Simulation summary

| Compound | Symmetry | Method | Remark | Result | experimental value |
|---|---|---|---|---|---|
| Mn5O6 | C2/m | r2SCAN | - | largest atomic moment 4.13 μB; magnetisation 0.47 T; lead of parallel spins over the best other order -88 meV per magnetic atom | - |
| 2H-LaBr2 | P63/mmc | r2SCAN+rVV10 | - | net moment 0.00 μB/atom | - |
| V2BaOF6 | Cc | r2SCAN | - | energy of formation -3.47 eV/atom | - |
| SnAuAc | P6_3mc | r2SCAN+rVV10 | - | shear modulus 36.4 GPa; Young's modulus 93.6 GPa | - |
| CdCl2-type NiI2 | R-3m | r2SCAN+rVV10 | - | bulk modulus 25 GPa | bulk modulus = 27.7 GPa |
| Rb2Sn2O3 | I213 | PBE | - | volume 24.5 Å³/atom | Rb2Sn2O3 (R-3m): volume = 23.07 Å³/atom (diffraction) |
| MgFeSiO4 | Imma | r2SCAN | - | largest atomic moment 3.42 μB; magnetisation 0.00 T; lead of parallel spins over the best other order -13 meV per magnetic atom | - |
| manganese(III) arsenate (MnAsO4) | C2/c | r2SCAN+U | - | energy of formation -1.62 eV/atom | - |
| cubic perovskite Rh3ScB | - | r2SCAN | - | energy of formation -0.80 eV/atom | - |
| CoKO2 | P4/nmm | r2SCAN+U | - | density 3.78 g/cm³; energy above competing phases -32 meV/atom | density = 3.65 g/cm³ (tetragonal, powder, directly measured, not X-ray density) |
| SnPbRbCs | C2/c | r2SCAN | - | net moment 0.00 μB/atom | - |
| Bi2LuO4Br | P4/mmm | vdW-DF-cx | - | computed band gap 1.26 eV | - |
| Al2BeSiAs4 | I-42m | r2SCAN+rVV10 | - | density 3.90 g/cm³; energy above competing phases 28 meV/atom; cohesive energy 3.98 eV/atom | - |
| Ag2NaSbS3 | Cc | HSE06 | - | computed band gap 2.22 eV | - |
| perovskite potassium magnesium hydride | - | r2SCAN | - | density 1.73 g/cm³; energy above competing phases -17 meV/atom; cohesive energy 2.27 eV/atom | - |
| SnY | Cmcm | r2SCAN | - | density 6.26 g/cm³; energy above competing phases -17 meV/atom; cohesive energy 4.54 eV/atom; states at Fermi level 0.53 per eV per atom | - |
| γ-manganese(III) oxyhydroxide | P2_1/c | PBEsol+DMFT at 600 K, paramagnetic | - | largest instantaneous local moment along one axis by DMFT 3.99 μB; paramagnet's largest lasting local moment along one axis by DMFT 3.9 μB; gap of the paramagnet by DMFT 1.9 eV | - |
| Nb4N5 | I4/m | PBE | - | density 7.19 g/cm³; energy above competing phases 27 meV/atom; cohesive energy 7.09 eV/atom; states at Fermi level 0.21 per eV per atom | - |
| CuCs3S2 | R-3c | HSE06 | - | computed least direct gap 3.04 eV | - |
| Li2CrO3 | C2/m | r2SCAN | - | density 3.78 g/cm³; energy above competing phases 18 meV/atom; cohesive energy 4.79 eV/atom | - |
| thallous nitrate (TlNO3) | Pnma | r2SCAN+rVV10 | - | computed band gap 3.25 eV | - |
| HCl8As | P-1 | r2SCAN+rVV10 | - | net moment 0.00 μB/atom | - |
| Ni3Mo2P | P6_3/mmc | r2SCAN | - | density 9.34 g/cm³; cohesive energy 5.09 eV/atom; states at Fermi level 0.49 per eV per atom | density = 9.15 g/cm³ (MgZn2 type, X-ray density, X-ray diffraction) |
| trigonal dilithium hexafluorozirconate | - | the Bethe-Salpeter equation (on r2SCAN's bands) | - | binding energy of the lowest singlet exciton by the Bethe-Salpeter equation 3.351 eV; height of the lowest singlet exciton above the lowest triplet 253.6 meV | - |
| dirubidium selenide (Rb2Se) | Pnma | r2SCAN+rVV10 | - | density 3.67 g/cm³; energy above competing phases -165 meV/atom; cohesive energy 2.72 eV/atom | Rb2Se (Fm-3m): cohesive energy = 2.78 eV per atom (heats of formation); Rb2Se (cubic, Fm-3m): density = 3.22 g/cm³ (298 K) |
| ZrPS | P4/nmm | r2SCAN | - | net moment 0.00 μB/atom | - |
| BaAl2Te4 | P4/nbm | HSE06 | - | computed band gap 2.33 eV | - |
| MnMgSe2 | Pmma | r2SCAN | - | net moment 0.00 μB/atom | - |
| Cr5Na3O8 | P2/m | r2SCAN+U | the magnetic order is undecided | net moment 0.31 μB/atom | - |
| K3CrO4 | I-42m | r2SCAN | - | net moment 0.00 μB/atom | - |
| Ni5Co3Mn8 | Pm-3m | r2SCAN | - | net moment 2.31 μB/atom | - |
| LuCsOF2 | P4/mmm | PBE | - | computed band gap 3.39 eV | - |